- Nb4Mn6SiGe (space group P-3m1): PBEsol+DMFT maximum long-time d-shell magnetic moment in the paramagnetic phase 1.206 μB, largest equal-time local magnetic moment of any d shell 2.311 μB, mass enhancement m*/m 2.441
- ZrTi3Te8, neutral Zr-on-Ti antisite in a sheet, 36-atom cell: r²SCAN vertical distance between the top and bottom atoms 3.560 Å, average nearest-neighbor outward relaxation at the defect site 0.100 Å, maximum change in position of a host atom 0.102 Å
- ordered GaTe0.5Se0.5 (space group Pnma), 2D sheet, 1 monolayer: TASK calculated minimum direct energy gap 2.594 eV [lab value: GaTe0.5Se0.5 (alloy, monoclinic, C2/m): band gap 1.8 eV (nanostructure, photoluminescence)]
- Cd3HgS3Se (space group Amm2), neutral Cd_{Hg}, 32 atoms per supercell: evGW0@r2SCAN calculated width of the largest electronic gap close to E_F 1.245 eV, calculated E_gap (HOMO-LUMO) 1.245 eV